First-principles data

* C2HfSi (#115): PBEsol bulk modulus 176 GPa
* fcc Fe (#225): PBE (remark: not the ground state) bulk modulus 215 GPa [measured: bulk modulus 127 GPa (fcc, zero-pressure term of linear pressure fit, synchrotron X-ray diffraction)]
* Al4CoIr2Pt (#65): MACE-MPA-0 (machine-learned potential) bulk modulus 219 GPa
* Ac2SnZn (#225): PET-OMat-S (machine-learned potential) bulk modulus 42 GPa
* Au2CaCd (#225): PBEsol bulk modulus 78 GPa
* ordered AlP0.875As0.125 (#8): PET-OMAD-S (machine-learned potential) bulk modulus 72 GPa
* BiSb (#225): PBEsol bulk modulus 58 GPa
* rock-salt CNb: PBEsol bulk modulus 320 GPa [measured: bulk modulus 307 GPa (initial value from lattice parameter compression, shock-based marker pressure scale, high-pressure X-ray diffraction)]
* PtCu4 (Immm): EAM (force field) (remark: doubtful: it relaxed to a cell whose proportions differ from the given one's by over 8%) bulk modulus 142 GPa
* BiSbSe2Te (#160): PET-OMat-S+D3(BJ) (machine-learned potential) bulk modulus 32 GPa [measured: BiSbSe2Te (alloy, R-3m): bulk modulus 46.5 GPa (high-pressure X-ray diffraction)]
* C8Hf4W3Zr (#8): SevenNet-0 (machine-learned potential) bulk modulus 270 GPa
* AgCuSn2 (#156): MACE-MPA-0 (machine-learned potential) bulk modulus 57 GPa
* AlPS4 (#82): PET-OMAD-S (machine-learned potential) bulk modulus 24 GPa
* VPtSi (F-43m), on the lattice of VCoSi: PBEsol bulk modulus 424 GPa
* SnSi3 (P3m1): PET-MAD-S 1.6 (machine-learned potential) bulk modulus 72 GPa
* InNbC2 (P63mc): PET-OMAD-S (machine-learned potential) bulk modulus 143 GPa
* ordered Hg0.5Cd0.5S (#186): PBEsol bulk modulus 61 GPa
* Br6Cs2Sn (#225): LDA bulk modulus 19 GPa [measured: bulk modulus 11 GPa (powder, synchrotron X-ray diffraction to 20 GPa)]
* NTa (#194): PET-OMAD-S (machine-learned potential) bulk modulus 316 GPa [measured: NTa (P-6m2): bulk modulus 351 GPa (powder, in situ high-pressure X-ray diffraction)]
* CHf2N (#123): SevenNet-0 (machine-learned potential) bulk modulus 256 GPa
* InGa3N3Sb (Pmm2): GFN1-xTB (tight binding) bulk modulus 94 GPa
* K2PSbSn2 (#156): PBE bulk modulus 24 GPa
* BGa2InSb4 (#156): PBE bulk modulus 47 GPa
* CNNbZr (#123): r²SCAN bulk modulus 281 GPa